Calculated properties

Fe6O7F5 (C2) by HSE06 hybrid DFT → computed E_g 1.79 eV
RbCuCdF6 (Imma) by HSE06 hybrid DFT → computed E_g 3.43 eV
KPuVCl6 (P-31c) by HSE06 hybrid DFT → computed E_g 2.75 eV
CrSbS2 (P21/m) by HSE06 hybrid DFT → computed E_g 0.00 eV
YOAt (P4/nmm) by HSE06 hybrid DFT → computed E_g 3.61 eV
TbNpPo4 (Imm2) by r2SCAN+rVV10 (remark: 4f levels left out) → computed E_g 0.00 eV
RbCuZrSe3 (P21/m) by HSE06 hybrid DFT → computed E_g 0.98 eV; vs experimental value: RbCuZrSe3 (Cmcm): band gap 0.95 eV (diffuse reflectance)
Cs3KZn2Sn2 (Pm) by r2SCAN meta-GGA → computed E_g 0.71 eV